DFT results

TaNbSe5 in C2/m | DFT-r2SCAN | formation energy -0.50 eV/atom
scheelite-type BaMoO₄ | DFT-PBEsol | volume 16.3 Å³/atom; vs observed: volume 16.67 Å³/atom (298 K, diffraction)
Ni2AuCuIn8 in P422, +0.75% shear strain between [001] and [110] | DFT-r2SCAN | mean distance to the nearest neighbour 2.696 Å | shortest distance from Cu to its first shell of neighbours 2.655 Å | longest distance from Cu to its first shell of neighbours 2.934 Å
ICl₃ in P1̄, triclinic, at 0.5 GPa | HSE06+D3 | mean electron effective mass 0.63 m_e